Computed values

## Ge5Si3 (P-43m, cubic)
r2SCAN results
remark: without LO-TO splitting
highest optical phonon frequency at Γ: 408 cm⁻¹

## AlIn3PAs3 (Pmm2, orthorhombic)
HSE06 results
remark: without LO-TO splitting
highest optical phonon frequency at Γ: 382 cm⁻¹

## CoMn (Pmma, orthorhombic), +1% biaxial strain parallel to (001), zero out-of-plane strain
HSEsol results
remark: without LO-TO splitting
highest optical phonon frequency at Γ: 317 cm⁻¹

## monoclinic barium bismuthate (C2/m, monoclinic)
r2SCAN results
remark: without LO-TO splitting
highest optical phonon frequency at Γ: 515 cm⁻¹
lab value: highest zone-centre phonon = 570 cm⁻¹ (monoclinic distorted perovskite, Raman scattering)

## AgCuV2O4 (P-6m2)
PBEsol results
remark: without LO-TO splitting
highest optical phonon frequency at Γ: 700 cm⁻¹

## Sc2TiN3 (Immm), on the lattice of Sc2ZrN3
PBEsol results
remark: without LO-TO splitting
highest optical phonon frequency at Γ: 526 cm⁻¹

## Sn3In (I4/mmm, tetragonal)
PBEsol results
remark: without LO-TO splitting
highest optical phonon frequency at Γ: 110 cm⁻¹

## Ga4In3P4As3 (R3m, rhombohedral)
PET-MAD-S 1.6 (machine-learned potential) results
remark: without LO-TO splitting
highest optical phonon frequency at Γ: 366 cm⁻¹

## TiNiCuAl (F-43m)
MACE-MPA-0 (machine-learned potential) results
remark: without LO-TO splitting
highest optical phonon frequency at Γ: 283 cm⁻¹

## Al2Pt2CaMg (P-3m1, trigonal)
PBEsol results
remark: without LO-TO splitting
highest optical phonon frequency at Γ: 347 cm⁻¹

## IrTaGe (F-43m, cubic), +2% biaxial strain parallel to (110), zero out-of-plane strain
PBEsol results
remark: without LO-TO splitting
highest optical phonon frequency at Γ: 197 cm⁻¹

## Ga4InP3Sb2 (R3m, rhombohedral), +3% biaxial strain parallel to (0001), zero out-of-plane strain
PBEsol results
remark: doubtful: differences from other cells or methods may come from unequal k-meshes, smearings or other settings; without LO-TO splitting
highest optical phonon frequency at Γ: 339 cm⁻¹

## ZnCu2Ba2O2Se2 (I4/mmm, tetragonal)
r2SCAN results
remark: without LO-TO splitting
highest optical phonon frequency at Γ: 417 cm⁻¹

## TaNb3As2P2 (Cm), -3.6% biaxial strain in the (001) plane
PBEsol results
remark: without LO-TO splitting
highest optical phonon frequency at Γ: 424 cm⁻¹

## HgSb2 (I4122, tetragonal)
PET-OMat-S (machine-learned potential) results
remark: without LO-TO splitting
highest optical phonon frequency at Γ: 156 cm⁻¹

## Al3AgTi2 (Cmmm, orthorhombic), biaxial ε∥ = -1.5%, (010) plane
EAM (force field) results
remark: doubtful: it relaxed to a cell whose proportions differ from the given one's by over 8%; without LO-TO splitting
highest optical phonon frequency at Γ: 283 cm⁻¹